{"compound": "NaReO4", "space_group": "I41/a", "system": "+3.6% biaxial strain in the (001) plane", "method": "HSE06@PBE", "theoretical min. direct gap [eV]": 5.321}
{"compound": "In2Al2N3Sb", "space_group": "P3m1, trigonal", "system": "-3% equibiaxial strain in (0001), other strain components zero", "method": "optB88-vdW", "theoretical energy band gap [eV]": 0.0}
{"compound": "ThGe2", "space_group": "I41/amd", "system": "-0.75% biaxial strain in the (001) plane", "method": "DFT (r2SCAN)", "V/N [Å^3/atom]": 23}
{"compound": "Cu3HgC", "space_group": "Pm-3m", "method": "DFT (PBE)", "remark": "without LO-TO splitting", "highest phonon wavenumber at q = 0 (without LO–TO splitting) [cm⁻¹]": 549}
{"compound": "KYGa2Sb2", "space_group": "Pmm2, orthorhombic", "system": "under 3 GPa pressure", "method": "DFT (PBEsol)", "average DOS within approximately ±0.2 eV of the Fermi level [states/eV per atom]": 0.344}
{"compound": "Cu4PdNiSn2", "space_group": "Pmm2, orthorhombic", "method": "MACE-MPA-0 (machine-learned potential)", "formation enthalpy [eV per atom]": -0.1}
{"compound": "rutile VO2", "space_group": "P42/mnm, tetragonal", "method": "MACE-MPA-0 (machine-learned potential)", "V/N [Å^3/atom]": 10, "experimental value": "volume = 9.77 Å³/atom (diffraction)"}
{"compound": "TaMn6Al3As3", "space_group": "P-6m2, hexagonal", "method": "DFT (PBEsol)", "V/N [Å^3/atom]": 13}
{"compound": "Ga3AlN4", "space_group": "P3m1, trigonal", "method": "DFT (r2SCAN)", "remark": "without LO-TO splitting", "highest phonon wavenumber at q = 0 (without LO–TO splitting) [cm⁻¹]": 781}
{"compound": "As2TaNb3Ge4Sb2", "space_group": "I4mm, tetragonal", "method": "DFT (PBEsol)", "V/N [Å^3/atom]": 18}
{"compound": "HfAlC2", "space_group": "R-3m, rhombohedral", "system": "ε_biax = +2% in the (0001) plane", "method": "MACE-MPA-0 (machine-learned potential)", "energy relative to the unstrained structure [meV per atom]": 12.96, "mean in-plane stress (negative in compression) [GPa]": 8.981}
{"compound": "β-PbO", "space_group": "Pbcm", "method": "PBE+D3", "theoretical min. direct gap [eV]": 2.137, "experimental value": "PbO (P4/nmm): smallest direct gap = 2.84 eV (300 K, optical absorption)"}
{"compound": "CoInNi", "space_group": "P3m1, trigonal", "method": "rSCAN", "V/N [Å^3/atom]": 15}
{"compound": "RhCo", "space_group": "P-6m2, hexagonal", "method": "MS2", "net spin moment [μB/atom]": 1.3}
{"compound": "Cs2KLiCl4", "space_group": "P4mm, tetragonal", "method": "PET-OMat-S (machine-learned potential)", "formation enthalpy [eV per atom]": -2.0}
{"compound": "NaTaS3", "space_group": "R3c, rhombohedral", "method": "vdW-DF-cx", "V/N [Å^3/atom]": 21}
{"compound": "HgTe", "space_group": "P3221, trigonal", "system": "ε_biax = -0.5% in the (0001) plane", "method": "GW (G0W0 from PBE)", "theoretical min. direct gap [eV]": 1.231, "experimental value": "unstrained HgTe (F-43m): band gap = 0.0 eV (300 K)"}
{"compound": "Al2NP", "space_group": "P3m1", "method": "DFT (LDA)", "V/N [Å^3/atom]": 15}
{"compound": "Ga3NP2", "space_group": "P3m1", "method": "PBEsol+D3(BJ)", "formation enthalpy [eV per atom]": -0.3}
{"compound": "ZrHfN2", "space_group": "P4/mmm, tetragonal", "method": "PET-MAD-S 1.6 (machine-learned potential)", "remark": "without LO-TO splitting", "highest phonon wavenumber at q = 0 (without LO–TO splitting) [cm⁻¹]": 493}
{"compound": "ScInN2", "space_group": "C2/m, monoclinic", "method": "r2SCAN+rVV10", "remark": "doubtful", "hole effective mass mh* harmonically averaged over directions [m_e]": 0.721}
{"compound": "PbCNi3", "space_group": "Pm-3m, cubic", "system": "using the MgCNi3 cell parameters", "method": "DFT (PBE)", "mean nearest-neighbor separation [Å]": 2.068, "average distance from the Pb site to its 12 nearest neighbors [Å]": 2.700}
{"compound": "HfZrCrN3", "space_group": "P3m1, trigonal", "method": "DFT (PBEsol)", "remark": "not the ground state", "ρ_calc [g cm⁻³]": 9.615, "mean nearest-neighbor separation [Å]": 2.156, "cell parameter a [Å]": 3.147, "length of lattice vector c [Å]": 7.325, "average distance from the Cr site to its 6 nearest neighbors [Å]": 2.102}
{"compound": "bcc Mg", "method": "DFT (PBE)", "ρ_calc [g cm⁻³]": 1.773, "mean nearest-neighbor separation [Å]": 3.092, "cell parameter a [Å]": 3.571, "average distance from the Mg site to its 8 nearest neighbors [Å]": 3.092, "experimental value": "Mg (P63/mmc): density = 1750 kg/m³ (250 K)"}